Simulation summary

compound  space group  system  theory  remark  result  experiment
Cd1 K2 O7 P2  C2/c  S on the O site (SO) (site 3 of 4), 1 of 14 replaced  HSE06  -  calculated largest spacing between adjacent energy levels near the Fermi level 4.362 eV; calculated occupied-unoccupied gap 4.362 eV  -
P2 Pd1 W1  P6_3/mmc  -  PBEsol  -  lowest Γ-point phonon frequency excluding acoustic modes (imaginary reported as negative) 73.10 1/cm  -
Cr1 Rh4 (110) surface  I4/m  8.4 Å slab  PBEsol  -  total magnetic moment per atom 0.21 μB per atom  -
CeCuOS  P4/nmm  -  HSE06  doubtful  calculated bandgap 1.49 eV  -
Cu2 F6 La1 (010) surface  C2/m  4.1 Å slab  HISS  -  total magnetic moment per atom 0.11 μB per atom  -
Ga3 In5 Se6 Te2  Cm  sheet, 2-layer  HSE12s+SOC  -  calculated bandgap 1.80 eV  -
Br1 I2 Nb1 O1  C2  neutral vacancy on the O sublattice (VO), relative to the pure elements, supercell of 30 atoms  SevenNet-0+D3(BJ) (machine-learned potential)  -  ΔE_f 3.75 eV  -
double perovskite Sr2InSbO6  -  S on the O site (SO) (site 3 of 3), 1 of 24 replaced  HSE06  -  calculated largest spacing between adjacent energy levels near the Fermi level 2.982 eV; calculated occupied-unoccupied gap 2.982 eV  Sr2InSbO6 (P21/c): optical gap 4.0 eV (roughly, leaving aside a weak absorption at lower energies, at room temperature, by diffuse reflectance, on a powder)